Simulation summary

Calculations on CaMgTe4 (space group P2_1/c) with LAK (remark: doubtful) yield an electron effective mass of 0.88 m₀.
With r2SCAN meta-GGA, we obtain for w-BN (space group P63mc) (+3% uniaxial strain along [0001], other dimensions held) a strain energy Es of 16.23 meV/atom and a σ (uniaxial, tension positive) of 28.11 GPa.
With HSE06@PBE, we obtain for PbZrO2Se (space group P4/mmm) (at 10 GPa) a calculated band-gap energy of 1.25 eV.
With DFT (PBE), we obtain for LaAlSe3 (space group I-4m2) (remark: doubtful: the gap is so narrow that the bands may be inverted) a hole effective mass (harmonic mean over directions) of 2.728 m₀.
Calculations on AlBNP (space group P3m1) (biaxially strained by -3% in the (0001) plane, cell otherwise fixed) with DFT (PBEsol) yield a static dielectric constant ε0 of 10.1.
Calculations on MoO9W2 (space group Cmmm) (at 2.5 GPa) with HSE06@PBE yield a calculated smallest direct gap of 2.587 eV.
Measurements on AuLiMgSn (F-43m) find a volume of 16.89 Å³/atom (diffraction). Calculations on AuLiMgSn (space group F-43m) with r2SCAN meta-GGA yield an average volume per atom of 18.3 Å3/atom.
With DFT (PBE), we obtain for CsKPdBr4 (space group Pmmm) a unit-cell edge length a of 4.663 Å, a unit-cell parameter b of 7.509 Å, a lattice parameter c of 8.082 Å, a mass per unit volume of 3.509 g cm⁻³ and a mean nearest-neighbour distance of 2.802 Å.
In the lab, Pd (Fm-3m) shows a bulk modulus of 181 GPa. With DFT (PBE), we obtain for Pd (palladium) a bulk modulus of 171 GPa.
Calculations on Ge3HfS9Sn2 (space group Cmmm) with r2SCAN meta-GGA yield a formation energy from the elements of -0.16 eV/atom.
Calculations on Ca3FeO6Ru (space group R-3c) with PBE+U yield a largest single-site spin moment (m_max) of 3.860 Bohr magnetons.
With DFT (PBEsol), we obtain for GeNi2Pt2Si3 (space group Pm) (biaxially strained by +1.6% in the (001) plane, cell otherwise fixed) a mean nearest-neighbour distance of 2.343 Å, a shortest Ge nearest-neighbour distance of 2.370 Å and a maximum first-shell Ge–neighbour separation r_max of 2.876 Å.
Calculations on CrNbO10S2 (space group P4) (uniaxially strained by +3% along [100]) with DFT (PBEsol) yield an average volume per atom of 11.6 Å3/atom.
With PET-OMAD-S (machine-learned potential), we obtain for BiInH6 (space group Fm-3m) a formation energy from the elements of 0.37 eV/atom.
With DFT (PBEsol), we obtain for HgS3TeZn3 (space group Cm) (uniaxially strained by +1.5% along [001]) an average volume per atom of 22.7 Å3/atom.
With DFT-LDA, we obtain for AlBiFe2O6 (space group R3) (remark: doubtful: the gap is so narrow that the bands may be inverted) a hole effective mass (harmonic mean over directions) of 1.611 m₀.
With DFT (PBEsol), we obtain for CoCuNb (space group Imma) (uniaxially strained by +1.2% along [001]) an average volume per atom of 12.8 Å3/atom.
Calculations on Ge3Hf3N8 (space group R-3m) with DFT (PBE) yield a bulk modulus of 195 GPa.
Calculations on STeW (space group Pm) (biaxially strained by +2% in the (001) plane, cell otherwise fixed) with rev-vdW-DF2 yield a mean nearest-neighbour distance of 2.535 Å, a shortest Te nearest-neighbour distance of 2.719 Å and a maximum first-shell Te–neighbour separation r_max of 2.753 Å.
With DFT-LDA, we obtain for AlC2GeSc4 (space group P-6m2) (uniaxially strained by -1.5% along [0001]) an average DOS within approximately ±0.2 eV of the Fermi level of 0.468 states/eV per atom.
With r2SCAN meta-GGA, we obtain for AlPd (space group Pm-3m) (lattice fixed to that of PdCu) a bulk modulus of 234 GPa.
With DFT (PBE), we obtain for B3Ni4 (space group C2/c) a shortest B nearest-neighbour distance of 1.872 Å and a maximum first-shell B–neighbour separation r_max of 2.137 Å.
Calculations on Pt2Ge (space group P63/mmc) with AM05 yield an average volume per atom of 15.2 Å3/atom.
Calculations on S3Sb4Te3 (space group R3m) with DFT-LDA (remark: doubtful: it includes the strain energy of another functional's geometry) yield a formation energy from the elements of -0.26 eV/atom.